Ta3C2 [#194] by WC -> average DOS within approximately ±0.2 eV of the Fermi level 0.577 states/eV per atom
ReSTe [#187] by PBEsol -> average DOS within approximately ±0.2 eV of the Fermi level 0.842 states/eV per atom
AuCuCd2Pb2 [#22] by AM05 (remark: doubtful) -> average DOS within approximately ±0.2 eV of the Fermi level 0.343 states/eV per atom
MgCu2SnSe4 [C2/m] by PBE -> average DOS within approximately ±0.2 eV of the Fermi level 0.412 states/eV per atom
V3S2 [R32] by PBE -> average DOS within approximately ±0.2 eV of the Fermi level 1.227 states/eV per atom, shear modulus (VRH average) 37.82 GPa, VRH Young's modulus 104.6 GPa, stiffness matrix element C11 173.0 GPa, stiffness matrix element C12 119.0 GPa, stiffness matrix element C13 132.2 GPa
Sn2SbTaO6 [#25] by r2SCAN -> average DOS within approximately ±0.2 eV of the Fermi level 0.229 states/eV per atom
LaCrGe3 [P63/mmc], -3% biaxial strain in the (10-10) plane by PBEsol -> average DOS within approximately ±0.2 eV of the Fermi level 0.374 states/eV per atom, spin polarization near the Fermi level -27.77 %, highest spin moment of any atom 1.225 Bohr magnetons, E_strained − E_unstrained 25.65 meV atom⁻¹, mean biaxial stress (tension positive) -7.857 GPa [experimental value: unstrained LaCrGe3 (hexagonal BaNiO3-type, P63/mmc): ordered moment = 1.22 μB (for Cr, neutron diffraction)]
TiSSe [P-3m1], at 2 GPa by optB88-vdW -> average DOS within approximately ±0.2 eV of the Fermi level 0.256 states/eV per atom
PtHg2 [P4/mmm], +1.5% uniaxial strain along [110] by r2SCAN -> average DOS within approximately ±0.2 eV of the Fermi level 0.321 states/eV per atom, average Fermi velocity 9.600 10⁵ m/s, E_strained − E_unstrained 0.423 meV atom⁻¹, uniaxial stress σ (positive in tension) 0.455 GPa
Y4AgHg2In [R-3m], +1.12% shear strain between [0001] and [11-20] by PBEsol -> average DOS within approximately ±0.2 eV of the Fermi level 1.042 states/eV per atom, E_strained − E_unstrained 0.246 meV atom⁻¹, shear stress component 0.279 GPa
Pd6GeSi2 [P-62m], +0.5% uniaxial strain along [11-20] by LAK -> average DOS within approximately ±0.2 eV of the Fermi level 0.242 states/eV per atom
Ba2TiRuO6 [#123] by WC -> average DOS within approximately ±0.2 eV of the Fermi level 0.367 states/eV per atom, spin polarization near the Fermi level 18.17 %, highest spin moment of any atom 0.491 Bohr magnetons